{"compound": "ordered Hf0.5Zr0.5Mo2O8", "space_group": "C2/m", "method": "r²SCANh", "computed band gap [eV]": 4.16}
{"compound": "CuSe2Cl", "space_group": "P2_1/c", "method": "rVV10", "computed band gap [eV]": 0.48, "measured": "band gap = 1.45 eV"}
{"compound": "Zr5MnSb2", "space_group": "I4/mcm", "system": "(101) facet, 12.2 Å film", "method": "MS-PBEl", "remark": "doubtful", "computed band gap [eV]": 0.00}
{"compound": "ordered Li3As0.5Sb0.5", "space_group": "P-6m2", "system": "(11-20) facet, 11.2 Å film", "method": "HSE06", "computed band gap [eV]": 1.33}
{"compound": "W2Co3Cu3", "space_group": "R32", "method": "r2SCAN", "computed band gap [eV]": 0.00}
{"compound": "Ba3SnN", "space_group": "P6_3/mmc", "method": "HSE06", "computed band gap [eV]": 0.00}
{"compound": "MgZrPtPd", "space_group": "F-43m", "system": "(110) facet, 13.7 Å film", "method": "HSE06", "computed band gap [eV]": 0.00}
{"compound": "Be2Zn3SSe4", "space_group": "I-4m2", "method": "HSE06", "computed band gap [eV]": 2.99}
{"compound": "TiNb2C", "space_group": "P6_3/mmc", "system": "(10-10) facet, 5.3 Å film", "method": "HSE06", "computed band gap [eV]": 0.00}
{"compound": "SrHfSb2", "space_group": "R-3m", "method": "LDA", "computed band gap [eV]": 0.00}
{"compound": "BaZnGa", "space_group": "P6_3/mmc", "system": "(11-20) facet, 4.4 Å film", "method": "HSE06", "computed band gap [eV]": 0.00}
{"compound": "Hf2ZrC2N", "space_group": "P3m1", "system": "(11-20) surface, 9.8 Å film", "method": "HSE06", "computed band gap [eV]": 0.00}
{"compound": "Zr2TiZn3", "space_group": "P4/mmm", "system": "(101) facet, 12.2 Å film", "method": "HSE06", "computed band gap [eV]": 0.00}
{"compound": "K2NaNbO4", "space_group": "I-4", "system": "(100) facet, 11.4 Å film", "method": "r2SCAN", "computed band gap [eV]": 3.90}
{"compound": "MoAlCu4", "space_group": "C2", "method": "r2SCAN", "computed band gap [eV]": 0.00}
{"compound": "BaMg2FeH8", "space_group": "P-3m1", "system": "(10-10) facet, 11.7 Å film", "method": "HSE06", "computed band gap [eV]": 3.56}
{"compound": "ZnSeF", "space_group": "C2", "system": "(100) facet, 13.6 Å film", "method": "r²SCAN+D3(BJ)-ATM", "computed band gap [eV]": 1.60}
{"compound": "Ag3VSe4", "space_group": "P-43m", "method": "PBEsol+DMFT", "computed band gap [eV]": 0.36}
{"compound": "CuCdGaS3", "space_group": "Cm", "method": "HSE12s", "computed band gap [eV]": 1.63}
{"compound": "Ba2InO3Cl", "space_group": "P4/nmm", "system": "(100) facet, 10.5 Å film", "method": "HISS", "computed band gap [eV]": 3.46}
{"compound": "MnPd2Ga", "system": "slab model of the (100) surface, about 8 Å thick ({110} on the underlying tetragonal axes), with In for the outermost Ga", "method": "PBEsol", "computed band gap [eV]": 0.00}
{"compound": "Ru3Ir", "space_group": "P-6m2", "system": "(11-20) surface, 8.1 Å film", "method": "HSE06", "computed band gap [eV]": 0.00}
{"compound": "MoIr", "space_group": "Pmma", "method": "MS1", "computed band gap [eV]": 0.00}
{"compound": "CaAuBiSe3", "space_group": "P21/m", "method": "r2SCAN", "computed band gap [eV]": 0.15}
{"compound": "ZrTi4", "space_group": "I4/m", "system": "(101) surface, 10.5 Å film", "method": "HSEsol", "computed band gap [eV]": 0.00}
{"compound": "RbO2F2", "space_group": "C2/m", "system": "(100) facet, 10.0 Å film", "method": "r2SCAN", "computed band gap [eV]": 0.00}
{"compound": "CuAgB2C8N8", "space_group": "F-43m", "method": "r2SCAN", "computed band gap [eV]": 3.32}
{"compound": "TiMoS4", "space_group": "Cm", "method": "BEEF-vdW", "remark": "doubtful: the gap is so narrow that the bands may be crossed or inverted", "computed band gap [eV]": 0.13}
{"compound": "Ti2Co", "system": "slab model of the (001) surface, about 10 Å thick ({100} on the underlying cubic axes), with Zr for the outermost Ti", "method": "MS-PBEl", "computed band gap [eV]": 0.00}
{"compound": "LaCN2F", "space_group": "P2_1/m", "system": "(110) facet, 12.6 Å film", "method": "HISS", "computed band gap [eV]": 4.70}
{"compound": "Cs2AgCuO4", "space_group": "Amm2", "system": "(010) facet, 5.2 Å film", "method": "r2SCAN", "computed band gap [eV]": 1.42}
{"compound": "germanium diarsenide", "space_group": "Pbam", "system": "isolated sheet, 1 layer", "method": "HSEsol", "computed band gap [eV]": 1.77, "measured": "bulk GeAs2 (Pbam): band gap = 1.06 eV"}